First-principles data

r2SCAN predicts that Ca2STe [No. 123] has a calculated direct band gap of 2.203 eV.
r2SCANh predicts that Sc3GaN4 [No. 59] (on the lattice of Sc3InN4) has a calculated direct band gap of 1.538 eV.
r2SCAN predicts that In2Hf2O7 [No. 12] has a calculated direct band gap of 3.220 eV.
HSE06 predicts that AgGaSiSe4 [I-4] has a calculated direct band gap of 2.818 eV.
HSE06 predicts that layered LiNbO2 (+3% uniaxial strain along [11-20], other dimensions held) has a calculated direct band gap of 2.100 eV.
DD-RSH-CAM gives RbN3 [No. 123] a calculated direct band gap of 7.375 eV.
rSCAN predicts that Te [No. 152] has a calculated direct band gap of 0.521 eV. As measured, Te (P3121) has a band gap of 0.34 eV (hexagonal).
HSE06 predicts that PbHfO3 [R3m] (-1.5% biaxial strain in the (0001) plane) has a calculated direct band gap of 4.146 eV, a strain energy per atom of 6.565 meV/atom and an avg. in-plane stress (+ = tension) of -4.736 GPa. In experiments on unstrained PbHfO3 (perovskite, Pbam), the band gap is 3.4 eV (optical measurement).
SCAN0 predicts that SnPbS2 [No. 166] has a calculated direct band gap of 0.900 eV.
PBEsol predicts that ScGa2AlN4 [No. 156] has a calculated direct band gap of 2.500 eV.
DD-RSH-CAM gives ZnTiO3 [No. 36] (+1.5% uniaxial strain along [010]) a calculated direct band gap of 5.252 eV. Experiment gives unstrained ZnTiO3 (R-3) a band gap of 3.06 eV.
DD-r2SCANH gives BeS [No. 136] (-0.5% uniaxial strain along [001]) a calculated direct band gap of 5.596 eV.
CAM-B3LYP gives Pb2CdSe2Te [P3m1] a calculated direct band gap of 3.266 eV.
rVV10 predicts that TlNbOBr4 [No. 5] has a calculated direct band gap of 1.290 eV.
TPSSh gives Mg3BN3 [P4/mmm] (-2% biaxial strain in the (001) plane) a calculated direct band gap of 1.319 eV.
r2SCAN gives AgAlSiSe4 [I-4] a calculated direct band gap of 2.715 eV.
HSE06 gives HgZnSeS [No. 9] a calculated direct band gap of 1.224 eV.
PBEsol predicts that MgCa3O4 [No. 65] has a calculated direct band gap of 3.862 eV.
PBE0-1/3 gives LiAgPb2I6 [No. 146] a calculated direct band gap of 4.288 eV.
HSE06 gives Al3PSb2 [No. 156] (at 3 GPa) a calculated direct band gap of 1.108 eV.
HISS predicts that ScInAl2O6 [No. 164] has a calculated direct band gap of 6.092 eV and an orientationally averaged effective hole mass (harmonic average) of 1.530 m0.
HSE06 gives CuSn2GaO4 [No. 12] (+1% uniaxial strain along [001]) a calculated direct band gap of 2.444 eV, a strain energy per atom of 0.721 meV/atom and a σ_uniaxial (tensile > 0) of 1.589 GPa.
HSE06 predicts that InGa5Sb6 [R3] (+2% biaxial strain in the (0001) plane) has a calculated direct band gap of 0.307 eV, a strain energy per atom of 8.688 meV/atom and an avg. in-plane stress (+ = tension) of 2.564 GPa.
MVS predicts that KLi2P [R3m] has a calculated direct band gap of 1.107 eV.
GLLB-SC predicts that YVO4 [No. 141] (at 6 GPa) has a calculated direct band gap of 4.947 eV. As measured, YVO4 (I41/amd) at ambient pressure has an optical gap of 4.0 eV (absorption edge, approximate).
CAM-B3LYP predicts that CsAgPbF6 [P312] has a calculated direct band gap of 6.219 eV.
CAM-B3LYP predicts that SnO2 [No. 46] has a calculated direct band gap of 7.238 eV. Experiment gives SnO2 (rutile, P42/mnm) a band gap of 3.54 eV (298 K, direct).
M06 predicts that NaAuF6 [R-3m] (at 1.5 GPa) has a calculated direct band gap of 5.566 eV.
AM05 gives CsNbO3 [No. 99] a calculated direct band gap of 2.625 eV.
revPBE0 gives H2CdO2 [Cm] (+2% biaxial strain in the (001) plane) a calculated direct band gap of 4.386 eV.
HSE06 gives CsLiMgS2 [No. 119] a calculated direct band gap of 4.544 eV.
HSE06 gives Ge3SiO8 [Immm] a calculated direct band gap of 4.466 eV.